First-principles data

Compound	Symmetry	System	measured	Method	Remark	Result
ZrNb2N3	R32	-	-	MACE-MPA-0 (machine-learned potential)	-	formation energy -1.30 eV per atom
Ti2AlC	R-3m	-0.5% biaxial strain in the (11-20) plane	-	r2SCAN	-	density of states within about 0.2 eV of the Fermi level 0.324 states/eV per atom; mean Fermi velocity 4.377 10⁵ m/s; energy relative to the unstrained cell 0.749 meV/atom; mean in-plane stress, positive in tension -1.706 GPa
Cs2AuF	R-3m	-	-	vdW-DF2	-	lowest optical phonon at the zone centre (negative if imaginary) 49.28 cm⁻¹
HfSc3Ta4Ga4	I4mm	-4.5% uniaxial strain along [100], other dimensions held	-	HSE06	-	calculated band gap 0.00 eV
tetragonal Ni₄CuRh₃	P4/mmm	in the unit cell of Rh₃CuAl₄	-	MS1	-	density of states within about 0.2 eV of the Fermi level 1.218 states/eV per atom; spin polarisation near the Fermi level -16.05 %; largest spin moment on one atom 0.907 μB
TaAl	Cmmm	-	-	r2SCAN	-	electron-phonon coupling constant λ 0.256; electrons' mean free path at 300 K 15.71 nm
orthorhombic Ti₂CaN₃	Immm	-	-	r2SCAN	-	formation energy -1.72 eV per atom
B4AlSb3As2	Imm2	+2.25% uniaxial strain along [001]	-	SCAN+rVV10	-	density of states within about 0.2 eV of the Fermi level 0.067 states/eV per atom
orthorhombic RuTi₃	Cmcm	-	-	HSE06	-	formation energy -0.45 eV per atom
Ga2AsSb	I-42d	-	-	PBEsol	-	volume 25.4 Å³ per atom
cubic MgTe	Fm-3m	-	MgTe (P63mc): volume 32.42 Å³/atom (diffraction)	r2SCAN	-	volume 26.3 Å³ per atom
monoclinic CdZnCo₄Zr₂Hf₂	C2	-	-	HSE06	-	density of states within about 0.4 eV of the Fermi level 0.475 states/eV per atom; energy of mixing from HfZrCo2Zn and HfZrCo2Cd in the Imm2 structure -4.972 meV/atom
rhombohedral BaTiO3	R3m	-0.8% uniaxial strain along [1-100]	unstrained BaTiO3 (P4mm): band gap 3.1 eV (bulk)	HSE06	-	calculated band gap 3.66 eV
orthorhombic Al₂Ga₄Sb₅As	C222	-	-	HSE06	-	calculated band gap 0.00 eV
tetragonal GeSiO₄	I4₁md	uniaxially strained by -1% along [110]	-	LAK	-	calculated band gap 4.44 eV
tetragonal SnLa₄Se₃	I4/mmm	-	-	r²SCAN+SOC	doubtful: it includes the strain energy of another functional's geometry	formation energy -1.95 eV per atom
tetragonal Zn₂FeY₃	P4/mmm	-	-	PBEsol	-	bulk modulus 65 GPa
cubic CdScLaHg	F-43m	-	-	LDA	-	density of states within about 0.2 eV of the Fermi level 1.463 states/eV per atom; mean Fermi velocity 2.095 10⁵ m/s
rhombohedral Sn₂SiGe₂	R3m	P = 8 GPa	-	HSE06	-	density of states within about 0.2 eV of the Fermi level 0.084 states/eV per atom
RbLiWO4	I-4	-3.6% uniaxial strain along [001], other dimensions held	-	r2SCAN	without LO-TO splitting	highest zone-center phonon 963 cm⁻¹
BaLaZn2Si2	C2/m	-	-	HSE06	-	calculated band gap 0.00 eV
Ga2Al3P4As	Imm2	+2.4% biaxial strain in the (010) plane	-	r²SCAN+D4	without LO-TO splitting	highest zone-center phonon 459 cm⁻¹
monoclinic Mg₄Cd₂S₅O	Cm	-	-	AM05	-	calculated band gap 1.28 eV
beta-MoB	Cmcm	-	-	rev-vdW-DF2	-	density of states within about 0.2 eV of the Fermi level 0.453 states/eV per atom; mean Fermi velocity 5.859 10⁵ m/s